With r²SCAN, we obtain for rhombohedral ScLiSTe (R-3m) a m_e* of 2.00 mₑ.
With AM05, we obtain for orthorhombic Cs2PdH3Cl (Amm2) (remark: without LO-TO splitting) a highest-frequency Γ mode without LO–TO splitting of 2009 1/cm.
With r²SCAN, we obtain for monoclinic WZrSi2 (P21/m) (in the WTiSi2 lattice) a mean nearest-neighbour distance of 2.506 angstrom and a Zr-site bond length averaged over the 7 nearest neighbours of 2.617 angstrom.
With HSE06, we obtain for B33 NiTi (Cmcm) (-1.5% biaxial strain in the (001) plane) a softest optical mode frequency at q = 0 (negative if unstable) of 168.7 1/cm.
Calculations on orthorhombic La2Zn3InAl4 (Amm2) with r²SCAN yield a density of states within about 0.2 eV of the Fermi energy of 0.236 states/eV per atom, a polycrystalline shear modulus in the Voigt-Reuss-Hill approximation of 41.29 GPa, an E_Hill of 104.8 GPa, a ν_H of 0.269, a longitudinal sound speed in the polycrystalline material of 4.841 km/s and a speed of sound (shear waves, polycrystal) of 2.723 km/s.
Calculations on rhombohedral Ge3Si2 (R-3m) (ε_biax = +4.5% in the (0001) plane) with r²SCAN yield a softest optical mode frequency at q = 0 (negative if unstable) of 55.35 1/cm.
With r2SCAN+rVV10, we obtain for monoclinic MgSbO2F (P21/m) (ε_[001] = -2%, uniaxial) an energy relative to the unstrained structure of 1.604 meV atom⁻¹ and a uniaxial normal stress (compression negative) of -1.952 GPa.
With PET-OMat-S (machine-learned potential), we obtain for tetragonal AlCoB (P4/nmm) a cell volume per atom of 10.3 A^3/atom.
With SOGGA11, we obtain for trigonal Cs2CoS2F (P-3m1) a softest optical mode frequency at q = 0 (negative if unstable) of 31.16 1/cm.
With r²SCAN, we obtain for tetragonal InGaAl2N4 (I-42m) ((001) plane strained biaxially by +2.4%, remaining dimensions unchanged) (remark: without LO-TO splitting) a highest-frequency Γ mode without LO–TO splitting of 638 1/cm.
Calculations on orthorhombic AuC2N3 (Cmcm) with PET-OMAD-S+D3(BJ) (machine-learned potential) yield a softest optical mode frequency at q = 0 (negative if unstable) of 11.73 1/cm.
With r2SCAN+D3(BJ)-ATM, we obtain for trigonal KLiGeF6 (P312) a softest optical mode frequency at q = 0 (negative if unstable) of 92.64 1/cm, an average electronic part of the relative permittivity of 1.864, an isotropically averaged refractive index n(λ → ∞) of 1.365 and a double refraction (n_e − n_o) of -0.012.
With rev-vdW-DF2, we obtain for tetragonal BaAl3Si (I4mm) (in the BaGa3Si lattice) a theoretical bandgap energy of 0.00 eV.
Calculations on orthorhombic HfTi2N (Cmmm) with BEEF-vdW yield a cell volume per atom of 14.9 A^3/atom.
When PrNiO3 (Pnma) is measured, the volume is 11.11 Å³/atom (diffraction). With PBEsol+U, we obtain for rhombohedral PrNiO3 (R-3c) (remark: doubtful: the run may have ended in a false, metastable or unconverged electronic or spin state) a cell volume per atom of 11.2 A^3/atom.
Calculations on rhombohedral Tl2Ga2Se3Te (R3m) (ε_biax = +2.4% in the (0001) plane) with r2SCAN+D3(BJ) yield a strain component in the direction normal to (0001) of -1.845 %.